Within r2SCAN, rhombohedral CsLu2Zr2N5 in R-3m is found to have a calculated band gap Eg of 1.0 eV.

orthorhombic K2AuAs in Cmcm was studied in r2SCAN, where its mean atomic volume equals 29 Å³ per atom.

orthorhombic Li2GaRhTi2O8 in P212121 was studied in r2SCAN, where its compression modulus equals 139 GPa.

Within r2SCAN, tetragonal NbMoC in P4/nmm is found to have a total magnetic moment per atom of 0.0 μB per atom.

Measurements on V2O5 (Pmmn) find a formation enthalpy of -1550 kJ/mol (298 K, Kubaschewski thermochemical tables). β-V2O5 in P21/m was studied in r2SCAN+rVV10, where its ΔHf equals -2.5 eV/atom.

BaP2N4 in P6322 was studied in HSE06, where its calculated direct band gap equals 4.42 eV.

Within r2SCAN, MgNi2Si2 in I4/mmm is found to have a calculated band gap Eg of 0.0 eV.

Within r2SCAN+rVV10, tetragonal Sr2CBi in I-42d is found to have a theoretical density of 5.58 g/cm3, a signed distance to the hull of all other phases (positive above) of 73 meV atom⁻¹ and a cohesive energy per atom of 4.24 eV/atom.

trigonal HfAl4C4 in P3m1 was studied in r2SCAN, where its mean atomic volume equals 12 Å³ per atom.

Within r2SCAN+rVV10, cubic KBiTe2 in Fd-3m is found to have a theoretical density of 5.80 g/cm3, a signed distance to the hull of all other phases (positive above) of 19 meV atom⁻¹ and a cohesive energy per atom of 2.83 eV/atom.

rhombohedral Lu2Y5N6F2 in R-3m was studied in r2SCAN+rVV10, where its ΔHf equals -2.5 eV/atom.

Within r2SCANh, tetragonal Th3AsN3 in P42/mnm is found to have a calculated band gap Eg of 1.8 eV.